Calculated properties

CoFeCl3I (P1)
functional: DFT-r2SCAN
maximum site-projected spin moment: 3.457 Bohr magnetons

HgMn3S4 (Pmm2)
functional: SCAN
remark: not the ground state
maximum site-projected spin moment: 4.473 Bohr magnetons

CsRbRhCl4Br2 (I-4m2)
functional: HSEsol
maximum site-projected spin moment: 0.562 Bohr magnetons

MnCd3S3Se (Amm2)
functional: MS1
maximum site-projected spin moment: 4.420 Bohr magnetons

MnCs2F6 (P-3m1), biaxially strained by -2% in the (0001) plane
functional: vdW-DF-cx
maximum site-projected spin moment: 2.613 Bohr magnetons

Cr2Sr3O8 (R-3m), +0.75% [0001] uniaxial strain
functional: DFT-PBEsol
remark: doubtful: differences from other cells or methods may come from unequal k-meshes, smearings or other settings
maximum site-projected spin moment: 0.720 Bohr magnetons

PbSb2O6-type NiSb2O6
functional: DFT (LDA)
maximum site-projected spin moment: 1.601 Bohr magnetons
measured: NiSb2O6 (P42/mnm): ordered moment = 1.6 μB (for Ni, 1.5 K, neutron powder diffraction)

NiCuO2 (C2/m), spin-parallel state
functional: LDA+U
maximum site-projected spin moment: 1.615 Bohr magnetons

Re2NiO8 (P-3), uud state
functional: r²SCAN+rVV10
maximum site-projected spin moment: 1.694 Bohr magnetons
total energy relative to the ferromagnetically initialised calculation: 0.001 meV per Ni atom

RePbF6 (R-3m)
functional: DFT-r2SCAN
maximum site-projected spin moment: 1.759 Bohr magnetons

V2CuSrF11 (I4/m)
functional: DFT-r2SCAN
maximum site-projected spin moment: 1.250 Bohr magnetons

Al2Gd3Ge2 (Cmcm)
functional: PBE+U
maximum site-projected spin moment: 7.020 Bohr magnetons

PbNiAg2O4 (P2/m)
functional: DFT-HSE06
remark: not the ground state
maximum site-projected spin moment: 1.742 Bohr magnetons

Fe2K6O5 (Cm), [001] axis strained by +1.6%, remaining dimensions unchanged
functional: PBEsol+U
maximum site-projected spin moment: 3.587 Bohr magnetons

NiRb2Br5 (I4mm)
functional: DFT-r2SCAN
maximum site-projected spin moment: 0.898 Bohr magnetons

NiCuRb2Cl6 (P-3m1), under biaxial strain of +2% in the (0001) plane, other dimensions fixed
functional: DFT-HSE06
maximum site-projected spin moment: 1.650 Bohr magnetons